Simulation summary

tetragonal Mo5Ge3 (I4/mcm), under uniaxial strain of -0.75% in the [110] direction | DFT-PBEsol | cell volume per atom 14.7 Å³ per atom
orthorhombic WTiO5 (Amm2) | SevenNet-l3i5 (machine-learned potential) | lowest Γ-point phonon frequency excluding acoustic modes (imaginary reported as negative) -382.6 1/cm
orthorhombic Ta5Zr3N8 (Amm2) | DFT-PBEsol | DOS within ~0.4 eV of E_F 0.331 states/eV per atom | arithmetic mean of the Voigt and Reuss shear moduli 190.3 GPa | VRH-averaged elastic modulus E 477.1 GPa | VRH Poisson's ratio 0.253 | polycrystalline longitudinal elastic wave velocity v_l 6.840 km/s | aggregate shear-wave velocity V_S 3.931 km/s
tetragonal AlKSiO4 (I-4), biaxial ε_∥ = -1.5%, (001) plane | DFT (LDA) | cell volume per atom 14.5 Å³ per atom; vs lab value: unstrained AlKSiO4 (P63): volume 14.32 Å³/atom (diffraction)